B3LYP gives spinel-type K2Zn(CN)4 a V/N of 23.4 Å3/atom. As measured, it has a volume of 22.41 Å³/atom (diffraction).

vdW-DF2 gives pyrite-type RuS2 in Pa-3 a V/N of 16.6 Å3/atom. Measurements on it find a volume of 14.72 Å³/atom (diffraction).